Sn<sub>3</sub>AgTe<sub>4</sub> (Pm-3m) / r²SCAN+rVV10 / formation energy: -0.2 eV atom⁻¹
rock-salt PbSe (Fm-3m) / rev-vdW-DF2 / formation energy: -0.6 eV atom⁻¹ [measured: formation enthalpy = -102.9 kJ/mol (298 K)]
SnHf<sub>2</sub>C MAX phase / DFT (r2SCAN) / formation energy: -0.8 eV atom⁻¹
Cu2SnS3 (Cc) / DFT (r2SCAN) / formation energy: -0.4 eV atom⁻¹ [measured: formation enthalpy = -264 kJ/mol (from its formation enthalpy from sulphides)]
TiFe<sub>2</sub>Si (Fm-3m) / DFT (r2SCAN) / formation energy: -0.5 eV atom⁻¹
cubic ZrPbO<sub>3</sub> / hybrid DFT (HSE06) / formation energy: -2.5 eV atom⁻¹
VLi<sub>2</sub>OF<sub>4</sub> (Cmcm) / r²SCAN+U / formation energy: -3.0 eV atom⁻¹
CaTe3O8 (C2/c) / DFT (r2SCAN) / formation energy: -1.5 eV atom⁻¹